At the vdW-DF2 level, SnNiAg₂ [P4/nmm] (+3% biaxial strain in the (110) plane, other dimensions held) shows a calculated E_g of 0.00 eV.
According to HSE06@PBE, Ga₂AlN₃ [Cmc2₁] (+3.6% uniaxial strain along [010], other dimensions held) has a calculated E_g of 3.65 eV. When Ga2AlN3 (alloy, P63mc) is measured, the band gap is 4.09 eV (film, photoluminescence peak).
At the DFT-HSE06 level, rock-salt ZnO shows a calculated E_g of 2.66 eV. In the lab, ZnO (wurtzite, P63mc) shows a band gap of 3.37 eV (bulk).
According to RPBE, vacancy-ordered double perovskite PbCs₂Cl₆ (+2.25% uniaxial strain along [111]) has a calculated E_g of 1.08 eV.
According to GW (G0W0 from PBEsol), cubic perovskite TiBaO₃ has a calculated E_g of 3.21 eV. When TiBaO3 (Pm-3m) is measured, the band gap is 3.41 eV (thermal gap from high-temperature equilibrium conductivity (above 600 C), conductivity minimum vs PO2).
According to DFT-r2SCAN, FeGa3 [P42/mnm] (+2% biaxial strain in the (001) plane, other dimensions held) has a calculated E_g of 0.62 eV.
At the DFT-PBEsol level, GaScB₂N₄ [Amm2] (+0.5% uniaxial strain along [010]) shows a calculated E_g of 1.90 eV.
According to DFT-PBEsol, Zr₂CN [P4/mmm] (P4/mmm order with 22% unlike pairs) has a calculated E_g of 0.00 eV.
At the DFT-PBEsol level, ZnCdSSe [P3m1] (-2.25% biaxial strain in the (0001) plane) shows a calculated E_g of 0.61 eV. As measured, Cd0.5Zn0.5S0.5Se0.5 (wurtzite, P63mc) has a band gap of 2.43 eV (film, 300 K, optical transmission).
According to mBJ, Ba2SnTiO6 [P4/mmm] has a calculated E_g of 2.79 eV.
According to DFT-PBEsol, cubic TiCaO₃ [Pm-3m] has a calculated E_g of 1.86 eV. As measured, TiCaO3 (Pnma) has a band gap of 3.5 eV (approximate value).
According to rev-vdW-DF2, Mo₃TaS₈ [Imm2] (-2.25% biaxial strain in the (010) plane, other dimensions held) has a calculated E_g of 0.00 eV.
At the DFT-PBEsol level, 6H-SiC shows a calculated E_g of 1.91 eV. In the lab, SiC (P63mc) shows a band gap of 2.9 eV (6H).
At the DFT-r2SCAN level, Ni₆SbSe₂ [I4mm] shows a calculated E_g of 0.00 eV.
At the DFT-HSE06 level, rhombohedral BiFeO3 [R3c] shows a calculated E_g of 3.33 eV.
At the rSCAN level, InAg₃Au [R3m] shows a calculated E_g of 0.00 eV.
At the DFT-PBE level, CaBaZr2O6 [P4/mmm] shows a calculated E_g of 3.21 eV.
According to DFT-r2SCAN, SnSSe [C2] has a calculated E_g of 0.87 eV. As measured, SnSSe (alloy, P-3m1) has a band gap of 1.59 eV (nanostructure, diffuse reflectance).
According to HSE03, In₃AlO₆ [R3] (-0.8% biaxial strain in the (0001) plane) has a calculated E_g of 2.99 eV.
At the PBE+D3(BJ) level, ReMo₂S₆ [P3m1] (+1.5% biaxial strain in the (0001) plane) shows a calculated E_g of 0.00 eV.
At the DFT-PBE level, VNbHf₂Si₄ [Pmmm] shows a calculated E_g of 0.00 eV.
According to LAK, NbZrSrLiO₆ [F-43m] has a calculated E_g of 2.98 eV.
At the DFT-r2SCAN level, Ge₃PbC₄ [P3m1] shows a calculated E_g of 0.00 eV.
At the PBE0 level, cubic BN (at 4.5 GPa) shows a calculated E_g of 6.57 eV. Experiment gives BN (zincblende, F-43m) at ambient pressure a band gap of 6.4 eV (300 K).
According to DFT-PBEsol, Ni₁₁PdFe₂Mn₂ [Amm2] (+2% biaxial strain in the (100) plane, other dimensions held) has a calculated E_g of 0.00 eV.
At the DFT-PBE level, LaFeGe [P-62m] (on the lattice of ScFeGe) shows a calculated E_g of 0.00 eV.
According to LAK, CrNaK₃Cl₆ [R-3m] (at 4 GPa) has a calculated E_g of 0.00 eV.
At the DFT-PBEsol level, SnSi₃ [R3] shows a calculated E_g of 0.22 eV.
At the DFT-r2SCAN level, PbSiO₄ [I-4m2] (on the lattice of GeSiO4) shows a calculated E_g of 2.17 eV.
At the PBEsol+D3 level, Zn₂CdTe₃ [P3m1] (+2% uniaxial strain along [1-100]) shows a calculated E_g of 0.56 eV.
At the HSEsol level, TiZrBa₂O₆ [Fm-3m] shows a calculated E_g of 3.86 eV. In the lab, TiZrBa2O6 (alloy, Pm-3m) shows a band gap of 3.3 eV (diffuse reflectance).
At the DFT-PBE level, TiO₂ [Fd-3m] shows a calculated E_g of 3.15 eV. In the lab, TiO2 (anatase, I41/amd) shows a band gap of 3.2 eV.